Simulation summary

SrGdNiO4 [#107] by DFT (r2SCAN) => E_f -2.62 eV/atom
MgNi2O3 [#164] by DFT (r2SCAN) => incompressibility 199 GPa
MgPt [P213] by DFT (r2SCAN) => total magnetic moment per atom 0.00 Bohr magnetons per atom
Ni3Si [#221], neutral Ni vacancy (V_Ni) by r²SCAN with the RPA's correction => energy to create a vacancy of the most electropositive constituent (RPA-corrected) 1.45 eV
olivine-type Cd2GeO4 [Pnma], (100) surface by r²SCAN+rVV10 => E_vac − E_VBM 6.16 eV
CaZn2O3 [#71] by r²SCAN+rVV10 => total magnetic moment per atom 0.00 Bohr magnetons per atom
CaLaFeSnO6 [#7] by r²SCAN+rVV10 => E_f -2.68 eV/atom
ordered PbHf0.5Zr0.5O3 [#8] by hybrid DFT (HSE06) => theoretical minimum direct band gap 3.69 eV
barite-type KClO4 by DFT (r2SCAN) => volume 14.9 Å³ per atom [lab value: volume = 14.80 Å³/atom (120 K, diffraction)]
shandite-type Rh3Pb2Se2 by DFT (r2SCAN) => density 10.37 g/cm^3, E_compound − E_competing phases 9 meV atom⁻¹, density of states at the Fermi energy 0.42 per eV per atom [lab value: density = 10.76 g/cm³ (X-ray density)]
La2NiGa [#38], no spin by DFT (r2SCAN) => E_f -0.44 eV/atom
NaPd5Si2 [#71] by DFT (r2SCAN) => density 7.70 g/cm^3, E_compound − E_competing phases 40 meV atom⁻¹, density of states at the Fermi energy 0.31 per eV per atom
antifluorite Rb2Se [Fm-3m] by diffusion Monte Carlo on cohesion (with LDA's fixed nodes) => cohesive energy E_coh from diffusion quantum Monte Carlo 2.67 eV/atom [lab value: cohesive energy = 2.78 eV per atom (heats of formation)]
cubic perovskite BaVO3 by DFT (r2SCAN) => E_f -2.96 eV/atom
(1 1 0) inverse spinel NiFe2O4 surface [#74] by r²SCAN+U => E_vac − E_VBM 5.60 eV
Fe3Si2 [R-3m] by DFT (r2SCAN) => incompressibility 157 GPa